{"compound": "TiSnS2Te2", "space_group": "P3m1, #156", "method": "r²SCAN+D3(BJ)", "remark": "doubtful", "electronic DOS in a window of about ±0.4 eV centered on the Fermi energy [states/eV per atom]": 0.344}
{"compound": "Sc4InN5", "space_group": "I4/mmm, #139", "system": "(110) face, 9.1-Å-thick slab", "method": "DFT-PBE", "conduction band minimum below the vacuum level [eV]": 2.94}
{"compound": "GeSb2STe3", "space_group": "R3m, #160", "method": "DFT (LDA)", "bulk elastic modulus [GPa]": 47}
{"compound": "Ga6PN5", "space_group": "P31m, #157", "method": "DFT-PBE", "effective mass of electrons [m0]": 0.14}
{"compound": "PdGa2Al2Ge", "space_group": "R3m, #160", "system": "(11-20) face, 8.6-Å-thick slab", "method": "DFT-PBE", "work function [eV]": 4.26}
{"compound": "Mn2NH", "space_group": "R-3m, #166", "system": "neutral vacancy on the N sublattice (VN), relative to the pure elements, supercell of 28 atoms", "method": "DFT-PBEsol", "remark": "doubtful: it includes the strain energy of another functional's geometry", "ΔEf [eV]": 1.42}
{"compound": "Sn4S5Se3", "space_group": "Cm, #8", "system": "neutral native Sn interstitial (Sn_i), relative to the pure elements, supercell of 24 atoms", "method": "DFT-PBE", "remark": "doubtful: it includes the strain energy of another functional's geometry", "ΔEf [eV]": 0.16}
{"compound": "GaAlN2", "space_group": "Cm, #8", "system": "(010) face, 7.9-Å-thick slab", "method": "HSE06@PBE", "conduction band minimum below the vacuum level [eV]": 3.12}
{"compound": "SrAgSF", "space_group": "P4/nmm", "system": "(100) surface, 6.1 Å film", "method": "DFT-r2SCAN", "conduction band minimum below the vacuum level [eV]": 2.74}
{"compound": "Ga3ScAl2N6", "space_group": "P31m, #157", "method": "DFT-PBE", "calculated electronic band gap [eV]": 2.60}
{"compound": "InGa5P3Sb2As", "space_group": "Pm, #6", "method": "PBE+SOC", "remark": "doubtful: it includes the strain energy of another functional's geometry", "enthalpy of mixing ΔH_mix from the Pm end members InGa5P3As3 and InGa5P3Sb3 [meV atom⁻¹]": 2.929}
{"compound": "MoSSe", "space_group": "Cm, #8", "system": "freestanding sheet, 2 ML", "method": "r²SCAN+D3(BJ)", "calculated electronic band gap [eV]": 1.23, "measured": "MoSSe (P3m1): band gap = 1.96 eV (film, 1 layer, 13 K, scanning tunnelling spectroscopy)"}
{"compound": "Ta3ZrNb2Sn2", "space_group": "Pmm2, #25", "method": "DFT-PBE", "mean atomic volume [Å³/atom]": 19.6}
{"compound": "VSiC2", "space_group": "P63mc, #186", "method": "DFT-PBEsol", "electronic DOS in a window of about ±0.4 eV centered on the Fermi energy [states/eV per atom]": 0.533}
{"compound": "MoReS2Te2", "space_group": "Imm2, #44", "system": "neutral vacancy on the Mo sublattice (VMo), cell size N_atoms = 24", "method": "DFT-r2SCAN", "mean outward displacement of first-shell atoms from the defect site [Å]": -0.077, "largest displacement magnitude among host-lattice atoms [Å]": 0.270}
{"compound": "GaAlPSb", "space_group": "R3m, #160", "system": "(11-20) face, 4.1-Å-thick slab", "method": "DFT-PBE", "ionization energy [eV]": 5.34}